- Mg3BN3 (space group P4/mmm): HSE lattice constant a 3.081 Å, lattice constant c 7.853 Å, density 2.802 g/cm³, mean distance to the nearest neighbour 1.748 Å, shortest distance between two atoms 1.337 Å; vs measured: Mg3BN3 (hexagonal, Mg3BN3(I), low-pressure phase, P63/mmc): density 2.4 g/cm³ (calculated from lattice parameters)
- NiCo2O4 (space group Imma), Mn substituting for Co (6-fold site), 1 in 8: r²SCAN lattice constant a 5.685 Å, lattice constant b 5.714 Å, lattice constant c 8.316 Å, mean distance from the doped site to its 6 nearest neighbours 1.912 Å, change in volume per atom 1.608 %
- PbN3Cl (space group P21/m), chlorine-site sulfur (S_Cl), 1-in-6 replacement: r²SCAN lattice constant a 5.411 Å, lattice constant b 4.226 Å, lattice constant c 7.689 Å, mean distance from the doped site to its 16 nearest neighbours 3.280 Å, change in volume per atom 0.606 %
- SrAg3Se3 (space group R-3): r²SCAN lattice constant a 7.542 Å, lattice constant c 21.91 Å
- La3Ni7Cu2 (space group C2/m): r²SCAN lattice constant a 8.787 Å, lattice constant b 5.077 Å, lattice constant c 8.746 Å, density 8.626 g/cm³, mean distance to the nearest neighbour 2.595 Å, β of the conventional cell 109.6 °
- Cs2TaClBr5 (space group I4mm), chlorine-site sulfur (S_Cl), 1-in-4 replacement: r²SCAN lattice constant a 7.626 Å, lattice constant c 10.84 Å, mean distance from the doped site to its nearest neighbour 2.196 Å, change in volume per atom 0.341 %
- ilmenite-type ZnGeO3 (space group R-3), Cr substituting for Ge, 1 in 8: r²SCAN lattice constant a 4.969 Å, lattice constant c 13.83 Å, mean distance from the doped site to its 6 nearest neighbours 1.922 Å, change in volume per atom -0.070 %
- HfSnO4 (space group Pmmm), hafnium-site lanthanum (La_Hf) (site 2 of 2), 1-in-4 replacement: r²SCAN lattice constant a 3.281 Å, lattice constant b 6.878 Å, lattice constant c 6.950 Å, mean distance from the doped site to its 6 nearest neighbours 2.315 Å, change in volume per atom 5.864 %
- scheelite LuVO4, vanadium-site lead (Pb_V), 1-in-4 replacement: r²SCAN lattice constant a 5.083 Å, lattice constant c 10.98 Å, mean distance from the doped site to its 4 nearest neighbours 2.046 Å, change in volume per atom 4.537 %
- majindeite (Mg2Mo3O8): r²SCAN lattice constant a 5.752 Å, lattice constant c 10.34 Å; vs measured: a = 5.763, c = 9.877 Å (293 K, diffraction)
- LiTaO3 (space group P-1), oxygen-site nitrogen (N_O) (site 2 of 3), 1-in-18 replacement: HSE lattice constant a 5.083 Å, lattice constant b 5.176 Å, lattice constant c 5.331 Å, mean distance from the doped site to its 3 nearest neighbours 2.076 Å, change in volume per atom 0.022 %
- La9AlSn2 (space group P4/mmm), Sb substituting for Sn, 1 in 4: r²SCAN lattice constant a 5.018 Å, lattice constant c 15.09 Å, mean distance from the doped site to its 12 nearest neighbours 3.555 Å, change in volume per atom -0.399 %